DFT results

In experiments on Cl3RbV (P63/mmc), the ordered moment is 2.3 μB (for V, extrapolated to 0 K). At the WC level, Cl$_3$RbV (P6$_3$/mmc) (remark: not the ground state) shows a largest spin moment on one atom of 1.879 μB.

According to rVV10, HfPtS$_6$V (P3m1) has a largest spin moment on one atom of 1.177 μB.

In experiments on NiWO4 (P2/c), the ordered moment is 2.25 μB (single crystal, for Ni, single-crystal neutron diffraction). According to HISS, nickel(II) tungstate (P2/c) (remark: not the ground state) has a largest spin moment on one atom of 1.782 μB.

At the HSE06 level, FeLuOY$_2$ (P4/mmm) (external pressure of 15 GPa) shows a largest spin moment on one atom of 3.065 μB.

According to rVV10, CrF$_6$GeIn (P3) has a largest spin moment on one atom of 2.473 μB.

At the rev-vdW-DF2+U level, F$_6$MoSb (R-3) shows a largest spin moment on one atom of 2.532 μB.

In the lab, unstrained Cs2NaFeCl6 (Fm-3m) shows an ordered moment of 3.4 μB (for Fe, 1.5 K, neutron powder diffraction). According to LDA, Cs2NaFeCl6 double perovskite (Fm-3m) (+2.25% shear strain between [001] and [110]) has a largest spin moment on one atom of 3.880 μB.

According to HSEsol, Ba$_3$NiO$_4$ (R-3c) (+2.4% [11-20] uniaxial strain) has a largest spin moment on one atom of 1.482 μB, an energy relative to the unstrained cell of 3.239 meV/atom and a uniaxial stress, positive in tension of 2.320 GPa.

According to HSE06, HfMnN$_2$ (P3m1) (in the ZnHfN$_2$ lattice) has a largest spin moment on one atom of 4.049 μB.

According to PBEsol, BaMnO$_6$W (P312) (-2% [11-20] uniaxial strain) has a largest spin moment on one atom of 2.509 μB, an energy relative to the unstrained cell of 2.380 meV/atom and a uniaxial stress, positive in tension of -2.624 GPa.

At the r2SCAN+SOC level, potassium hexafluoroosmate(V) (R-3) shows a largest spin moment on one atom of 2.213 μB and a largest orbital moment on one atom, in size of 0.098 μB.

According to r2SCAN+rVV10, CoInK$_2$O$_4$ (Cm) has a largest spin moment on one atom of 1.720 μB.

At the LDA level, Au$_2$GeMnS$_4$ (I-4) (in the Ag$_2$MnGeS$_4$ lattice) shows a largest spin moment on one atom of 3.968 μB.

According to r2SCANh, BaBr$_6$Cs$_2$Mn (P-3m1) has a largest spin moment on one atom of 4.565 μB.

Experiment gives unstrained Mn2GeS4 (orthorhombic, Pnma) an ordered moment of 4.7 μB (for Mn, 4.2 K). According to PBEsol+U, Mn2GeS4 (I-42m) (on the lattice of Mn2GeSe4) has a largest spin moment on one atom of 4.449 μB.

According to HSE06, CdCo$_3$O$_4$ (R3m) (remark: not the ground state) has a largest spin moment on one atom of 2.596 μB.